Computed values

EuCo4Sb3 in P4/mmm was studied in MACE-MPA-0 (machine-learned potential), where its E_form equals -0.13 eV/atom.

tetragonal BaTiO3 in P4mm was studied in AM05, where its E_form equals -3.28 eV/atom. Experimentally, it has a formation enthalpy of -1660 kJ/mol (298 K, Barin's thermochemical tables).